Simulation summary

Sb8Se3S9 (#2)
functional: r2SCAN+rVV10
computed direct band gap with SOC: 1.36 eV

alumotantite (AlTaO4)
functional: r2SCAN meta-GGA
computed direct band gap with SOC: 3.93 eV

KReO2F4 (P-421m)
functional: r2SCAN+rVV10
computed direct band gap with SOC: 3.70 eV

As3SeI7 (#8)
functional: r2SCAN+rVV10
computed direct band gap with SOC: 1.49 eV

In2RuI8 (C2/m)
functional: r2SCAN+rVV10
computed direct band gap with SOC: 1.23 eV

MgCdTe2 (#31)
functional: r2SCAN+rVV10
computed direct band gap with SOC: 1.79 eV

monoclinic LaTaO4
functional: r2SCAN meta-GGA
computed direct band gap with SOC: 4.03 eV

Sn5O6 (#14)
functional: r2SCAN+rVV10
computed direct band gap with SOC: 1.84 eV

YBiO3 (Pnma)
functional: r2SCAN meta-GGA
computed direct band gap with SOC: 2.95 eV
measured: YBiO3 (defective fluorite-type cubic, Fm-3m): smallest direct gap 3.6 eV (film, spectroscopic ellipsometry and optical transmission)

PdPoBr2 (P21/m)
functional: r2SCAN+rVV10
computed direct band gap with SOC: 0.92 eV

weberite-type Y3TaO7 (#20)
functional: r2SCAN meta-GGA
computed direct band gap with SOC: 4.27 eV

Sc(IO3)3 (#148)
functional: r2SCAN+rVV10
computed direct band gap with SOC: 4.26 eV
measured: Sc(IO3)3 (P63): band gap 4.52 eV (UV-vis-NIR optical absorption edge)

paratellurite (TeO2)
functional: r2SCAN meta-GGA
computed direct band gap with SOC: 3.40 eV
measured: smallest direct gap 3.79 eV (alpha-TeO2 (paratellurite), powder, diffuse reflectance spectroscopy)

Sr2CoTaO6 (#225)
functional: r2SCAN meta-GGA
computed direct band gap with SOC: 1.67 eV

Na2OsO4 (#189)
functional: r2SCAN meta-GGA
computed direct band gap with SOC: 0.60 eV

Sr5Ta4O15 (#165)
functional: r2SCAN meta-GGA
computed direct band gap with SOC: 3.86 eV
measured: Sr5Ta4O15 (hexagonal, P-3m1): band gap 4.75 eV (powder)

rock-salt BaTe
functional: r2SCAN+rVV10
computed direct band gap with SOC: 2.01 eV

Li2TaNbO6 (R3)
functional: r2SCAN meta-GGA
computed direct band gap with SOC: 4.07 eV

ZrW2O8 (#198)
functional: r2SCAN meta-GGA
computed direct band gap with SOC: 4.20 eV
measured: optical gap 4.0 eV (at an unstated temperature)

M-YTaO4
functional: r2SCAN meta-GGA
computed direct band gap with SOC: 4.80 eV
measured: band gap 5.0 eV (transmittance)

W2O3(PO4)2 (#62)
functional: r2SCAN meta-GGA
computed direct band gap with SOC: 3.00 eV

β-SrHfS3
functional: r2SCAN meta-GGA
computed direct band gap with SOC: 1.71 eV

Ag4Bi2O5 (#52)
functional: r2SCAN meta-GGA
computed direct band gap with SOC: 1.98 eV

KBiHg2Br8 (#2)
functional: r2SCAN+rVV10
computed direct band gap with SOC: 2.50 eV